cubic Dy₅Ir₆Sb₆ in Im3̄m by DFT-PBE → formation energy from the elements -0.68 eV/atom
monoclinic MoO₃ in Pm by r²SCAN+U+rVV10 → formation energy from the elements -1.83 eV/atom [experiment: MoO3 (orthorhombic, Pnma): formation enthalpy -745 kJ/mol (298 K)]
TiGeSb in P4/nmm by DFT-PBE → theoretical density 7.01 g cm⁻³, E_compound − E_competing phases -12 meV per atom, cohesive energy 4.33 eV/atom, DOS at the Fermi level 0.45 per eV per atom
BaCo2O4 in Ima2 by r²SCAN+U → magnetization M 0.00 Bohr magnetons per atom
orthorhombic Cr₂FeSe₅ in Cmcm by DFT-PBEsol → magnetization M 0.00 Bohr magnetons per atom
orthorhombic Be₂N₂Zn in Amm2 by DFT-HSE06 → magnetization M 0.00 Bohr magnetons per atom
rhombohedral Fe₁₁Si₆Zr₂ in R3̄m by DFT-r2SCAN → theoretical density 6.62 g cm⁻³, cohesive energy 5.13 eV/atom, DOS at the Fermi level 0.36 per eV per atom
hexagonal LiRbTe in P6₃/mmc by DFT-PBE → V/N 34.9 Å3/atom
cubic Ba₃O₆W in Fm3̄m by DFT-r2SCAN → formation energy from the elements -2.83 eV/atom
brannerite-type CuO₆V₂ in C2/m by DFT-r2SCAN → site magnetic moment (max.) 0.66 Bohr magnetons, J_s 0.00 T, E(lowest non-FM order) − E(FM) -4 meV per magnetic atom [experiment: CuO6V2 (triclinic, P-1): ordered moment 0.7 μB (for Cu, 0 K, powder neutron diffraction with NMR extrapolation)]
hexagonal CdZr₃ in P6₃/mmc by DFT-r2SCAN → theoretical density 7.20 g cm⁻³, cohesive energy 4.57 eV/atom, DOS at the Fermi level 0.904 per eV per atom
monoclinic KNiO₂ in P2₁/c by r²SCAN+U (remark: the magnetic order is undecided) → site magnetic moment (max.) 1.05 Bohr magnetons, J_s 0.00 T, E(lowest non-FM order) − E(FM) 0.0 meV per magnetic atom
CsSbTeO6 in Imma by DFT-r2SCAN → theoretical density 5.93 g cm⁻³, E_compound − E_competing phases -85 meV per atom, cohesive energy 4.03 eV/atom
tetragonal Au₄SmSn₂ in I4/mmm by DFT-r2SCAN (remark: 4f moments left out) → magnetization M 0.00 Bohr magnetons per atom
CaLaNS in Pnma by r²SCAN+rVV10 → V/N 20.7 Å3/atom
tetragonal F₈HfHg₂ in I4̄2m by DFT-r2SCAN → formation energy from the elements -2.72 eV/atom
tetragonal InRbTe₂ in I4/mcm by HSEsol → V/N 35.5 Å3/atom
rhombohedral AlMn₂O₈Ti₃ in R3̄m by DFT-r2SCAN → site magnetic moment (max.) 3.92 Bohr magnetons, J_s 0.54 T, E(lowest non-FM order) − E(FM) -66.9 meV per magnetic atom
rhombohedral CO₂Zr₂ in R3̄m by r²SCAN+rVV10 → theoretical density 5.53 g cm⁻³, E_compound − E_competing phases 232 meV per atom, cohesive energy 7.54 eV/atom
hexagonal CrN₂Nb in P6̄m2 by DFT-PBE → magnetization M 0.00 Bohr magnetons per atom
trigonal HfNa₂O₈PbSi₂ in P3̄m1 by DFT-HSE06 → magnetization M 0.00 Bohr magnetons per atom
monoclinic F₆MnV in P2₁/c by DFT-r2SCAN → formation energy from the elements -3.08 eV/atom
β-BiI in C2/m by r²SCAN+rVV10 → V/N 40.1 Å3/atom [experiment: volume 39.78 Å³/atom (diffraction)]
orthorhombic NiP₂Rb₂ in Cmcm by r²SCAN with spin-orbit coupling → signed inversion gap at the r2SCAN level (positive if normal, negative if inverted) 0.97 eV